* triclinic As1 Mg2 P7 (space group P1), -1% biaxial strain parallel to (001): PET-MAD-S 1.6 (machine-learned potential) (remark: without LO-TO splitting) highest-frequency Γ mode without LO–TO splitting 459 cm⁻¹
* tetragonal Ag1 Ru1 Zn2 (space group P4/mmm), in the RuCuZn2 lattice: MACE-MPA-0 (machine-learned potential) (remark: without LO-TO splitting) highest-frequency Γ mode without LO–TO splitting 276 cm⁻¹
* h-BN (space group P63/mmc), +1.5% shear strain between [0001] and [1-100]: r2SCAN+rVV10 (remark: doubtful: the differences between the cells may be largely numerical noise or rounding; without LO-TO splitting) highest-frequency Γ mode without LO–TO splitting 1371 cm⁻¹ [lab value: unstrained BN (hexagonal layered (h-BN), P63/mmc): highest zone-centre phonon = 1365 cm⁻¹ (powder, Raman spectroscopy)]
* NbSi2 (space group Cmcm), -1.2% biaxial strain in the (001) plane: HSE06 hybrid DFT (remark: without LO-TO splitting) highest-frequency Γ mode without LO–TO splitting 453 cm⁻¹
* NbVTa2 (space group Fm-3m): DFT (PBEsol) (remark: without LO-TO splitting) highest-frequency Γ mode without LO–TO splitting 213 cm⁻¹
* trigonal Mo3 S2 Se6 V1 (space group P3m1): rVV10 (remark: without LO-TO splitting) highest-frequency Γ mode without LO–TO splitting 406 cm⁻¹
* Heusler TiCu2Al: r2SCAN meta-GGA (remark: without LO-TO splitting) highest-frequency Γ mode without LO–TO splitting 298 cm⁻¹
* Ca4LaB3O10 (space group Cm), at 10 GPa: DFT (PBEsol) (remark: without LO-TO splitting) highest-frequency Γ mode without LO–TO splitting 1371 cm⁻¹
* NbCoNiAl (space group F-43m), at 6 GPa: r2SCAN meta-GGA (remark: without LO-TO splitting) highest-frequency Γ mode without LO–TO splitting 326 cm⁻¹
* orthorhombic Ag1 Au1 Cu1 Nb1 Te4 (space group P222): DFT (PBEsol) (remark: without LO-TO splitting) highest-frequency Γ mode without LO–TO splitting 244 cm⁻¹
* tetragonal Pt1 Rh4 (space group I4/m), in the Rh4Ni lattice: r2SCAN meta-GGA (remark: without LO-TO splitting) highest-frequency Γ mode without LO–TO splitting 247 cm⁻¹
* ZrCr2SiC4 (space group P3m1): MACE-MPA-0 (machine-learned potential) (remark: without LO-TO splitting) highest-frequency Γ mode without LO–TO splitting 611 cm⁻¹